When the point defect Cd_In (site 1 of 2) in InGaPAs (space group P2, No. 3) (1 of 6 replaced) is calculated with hybrid DFT (HSE06), the computed width of the largest electronic gap close to EF is 1.066 eV and the computed energy of the lowest unoccupied state relative to the highest occupied state is 0.000 eV.

When the point defect F_O (site 3 of 3) in Li3ScB2O6 (space group P21/c, No. 14) (1 of 24 replaced) is calculated with DD-RSH-CAM, the computed width of the largest electronic gap close to EF is 6.688 eV, the computed energy of the lowest unoccupied state relative to the highest occupied state is 2.140 eV, the cell spin magnetic moment is 1 μ_B and the largest single-site spin moment (m_max) is 0.606 μ_B.

When Cd4Sn5GeO16 (space group P-1, No. 2) is calculated with r2SCAN+rVV10, the computed width of the largest electronic gap close to EF is 1.522 eV and the computed energy of the lowest unoccupied state relative to the highest occupied state is 1.522 eV.

We ran DFT (PBEsol) on a neutral Cs vacancy (11-fold site) in Cs3MnI5 (space group I4/mcm) (36-atom cell) and found that its computed width of the largest electronic gap close to EF is 1.954 eV and its computed energy of the lowest unoccupied state relative to the highest occupied state is 0.000 eV.

We ran hybrid DFT (HSE06) on Y substituting for Cd in Cd2SnO4 (space group Pbam) (1 in 8) and found that its computed width of the largest electronic gap close to EF is 1.949 eV and its computed energy of the lowest unoccupied state relative to the highest occupied state is 0.000 eV.

When the point defect V_Se⁰ in Pd2SeS3 (space group Pc, No. 7) (supercell size: 24 atoms) is calculated with hybrid DFT (HSE06), the computed width of the largest electronic gap close to EF is 0.530 eV and the computed energy of the lowest unoccupied state relative to the highest occupied state is 0.530 eV.

When the point defect Y_Cd in chalcopyrite cadmium tin arsenide (space group I-42d, No. 122) (1 of 8 replaced) is calculated with hybrid DFT (HSE06), the computed width of the largest electronic gap close to EF is 0.353 eV and the computed energy of the lowest unoccupied state relative to the highest occupied state is 0.000 eV. In the lab, undoped CdSnAs2 (I-42d) shows a band gap of 0.26 eV.

We ran DD-r2SCANH on the point defect Cr_Si in zircon (ZrSiO4) (1 of 8 replaced) and found that its computed width of the largest electronic gap close to EF is 5.009 eV, its computed energy of the lowest unoccupied state relative to the highest occupied state is 5.009 eV, its cell spin magnetic moment is 2 μ_B and its largest single-site spin moment (m_max) is 1.646 μ_B. Measurements on undoped ZrSiO4 (I41/amd) find a band gap of 7.1 eV (estimate from synchrotron-excited luminescence spectra).

When CaAlSiO4F (space group C2/c, No. 15) is calculated with DFT (PBEsol), the computed width of the largest electronic gap close to EF is 5.329 eV and the computed energy of the lowest unoccupied state relative to the highest occupied state is 5.329 eV.

When the point defect Sn_i⁰ in SnGe4O9 (space group C2, No. 5) (supercell size: 28 atoms) is calculated with DD-r2SCANH (remark: doubtful), the computed width of the largest electronic gap close to EF is 1.209 eV.

When the point defect V_O⁰ (site 2 of 6) in CsP2H3O6 (space group P-1, No. 2) (supercell size: 24 atoms) is calculated with hybrid DFT (HSE06), the computed width of the largest electronic gap close to EF is 6.492 eV and the computed energy of the lowest unoccupied state relative to the highest occupied state is 6.492 eV.

We ran DFT (r2SCAN) on the point defect Sb_Ge in SnGeO4 (space group I41md, No. 109) (25% Sb doping) and found that its computed width of the largest electronic gap close to EF is 1.120 eV and its computed energy of the lowest unoccupied state relative to the highest occupied state is 0.000 eV.

We ran hybrid DFT (HSE06) on the point defect O_F in scheelite-type LiBiF4 (1 of 16 replaced) and found that its computed width of the largest electronic gap close to EF is 4.091 eV, its computed energy of the lowest unoccupied state relative to the highest occupied state is 1.692 eV, its cell spin magnetic moment is 1 μ_B and its largest single-site spin moment (m_max) is 0.502 μ_B.

When double perovskite Pb2CoTeO6 (space group C2/m, No. 12) is calculated with r2SCAN0, the computed width of the largest electronic gap close to EF is 4.245 eV, the computed energy of the lowest unoccupied state relative to the highest occupied state is 4.245 eV and the largest single-site spin moment (m_max) is 2.732 μ_B. When Pb2CoTeO6 (P21/c) is measured, the ordered moment is 2.43 μB (for Co, at 5 K, by neutron diffraction, on a powder).

We ran r2SCAN0 on MgGeSn2O6 (space group R3, No. 146) and found that its computed width of the largest electronic gap close to EF is 4.041 eV and its computed energy of the lowest unoccupied state relative to the highest occupied state is 4.041 eV.

We ran r2SCAN0 on the point defect Sr_Ba in BaAgSeF (space group P4/nmm, No. 129) (1 of 8 replaced) and found that its computed width of the largest electronic gap close to EF is 3.218 eV and its computed energy of the lowest unoccupied state relative to the highest occupied state is 3.218 eV.